Computed values

Ge3Si (P-4m2, tetragonal) by PBEsol → computed widest band gap in the vicinity of the Fermi level 0.215 eV, computed gap between the highest occupied and lowest unoccupied levels 0.215 eV
MoB-type tungsten monoboride by LDA → computed VBM–CBM gap 0.00 eV [expt.: band gap = 0 eV (a metal, no gap)]